Benchmark for Re2Sb4O13 (P-1)

### Volume
| source | value | notes |
|---|---|---|
| r²SCAN+rVV10 | 15.55 Å³/atom | calculated |
| experiment | 15.76 Å³/atom | 295 K, diffraction |